First-principles data

compound & symmetry & case & functional & remark & result & lab value \\
\hline
delta-tungsten mononitride & - & +1.6% biaxial strain in the (0001) plane, other dimensions held & DFT-PBEsol & - & DOS within ~0.2 eV of E$_{F}$ 0.519 states/eV per atom; average band velocity magnitude at E$_{F}$ 6.966 10⁵ m/s; mean in-plane stress σ$_{∥}$ (positive = tensile) 13.06 GPa & - \\
MgLiSn & F$\bar{4}$3m & +3% uniaxial strain along [111] & SCAN & - & atomic volume 22 A^3/atom & - \\
Ga$_{5}$InP$_{6}$ & P3m1 & - & PET-MAD-S 1.6 (machine-learned potential) & - & bulk modulus B$_{0}$ 75 GPa & - \\
hexagonal nickel sulphide & - & +3.6% biaxial strain in the (0001) plane, other dimensions held & DFT (LDA) & without LO-TO splitting & highest phonon wavenumber at q = 0 (without LO–TO splitting) 275 cm-1 & unstrained NiS (R3m): highest zone-centre phonon = 370 cm⁻¹ (Raman) \\
rock-salt magnesium selenide & Fm$\bar{3}$m & +1.5% uniaxial strain along [110] & PET-OMat-S+D3(BJ) (machine-learned potential) & - & atomic volume 20 A^3/atom & - \\
WAg$_{3}$ & I4/mmm & - & vdW-DF-cx & doubtful: it includes the strain energy of another functional's geometry & formation energy from the elements 0.8 eV/atom & - \\
CaCdCo$_{5}$Zn$_{5}$ & P3m1 & - & MACE-MPA-0 (machine-learned potential) & - & Voigt–Reuss–Hill shear modulus 39.79 GPa; Hill-averaged Young's modulus 104.1 GPa; stiffness matrix element C11 138.8 GPa; stiffness matrix element C12 62.96 GPa; stiffness matrix element C13 61.15 GPa; stiffness matrix element C33 169.7 GPa & - \\
Rb$_{4}$Ni$_{7}$In$_{2}$ & R$\bar{3}$m & - & DFT-PBE & - & magnetic moment 0.0 μ_B/atom & - \\
InAl3N4 & P3m1 & - & GLLB-SC & - & hole conductivity effective mass (directional harmonic mean) 0.865 m₀ & - \\
InGaAl2N4 & P-42m & - & GW (G0W0@PBE) & - & computed E$_{gap}$ 3.1 eV & - \\
W$_{2}$SSe$_{3}$ & - & 2D sheet & DFT-r2SCAN & - & hole conductivity effective mass (directional harmonic mean) 0.427 m₀ & - \\
Mg$_{3}$Zn$_{5}$Te$_{8}$ & Pm & - & DFT-PBE & - & electron effective mass 0.13 m₀ & - \\
delta′-LiAl$_{3}$ & Pm$\bar{3}$m & +1.5% uniaxial strain along [111] & DFT (LDA) & - & DOS within ~0.2 eV of E$_{F}$ 0.310 states/eV per atom; average band velocity magnitude at E$_{F}$ 11.96 10⁵ m/s; strain energy per atom 0.976 meV atom⁻¹; uniaxial stress σ (positive in tension) 1.485 GPa & - \\
In$_{2}$GeSiO$_{7}$ & Cm & -1% biaxial strain in the (001) plane & HSE06@PBE & - & computed E$_{gap}$ 4.2 eV & - \\
BaSr$_{2}$Zr$_{3}$O$_{9}$ & P$\bar{3}$m1 & on the lattice of BaSr2Ti3O9 & DFT-r2SCAN & - & electron effective mass 0.45 m₀ & - \\
NaLi2VO3 & P42/mnm & - & PBE+U & - & formation energy from the elements -2.0 eV/atom & - \\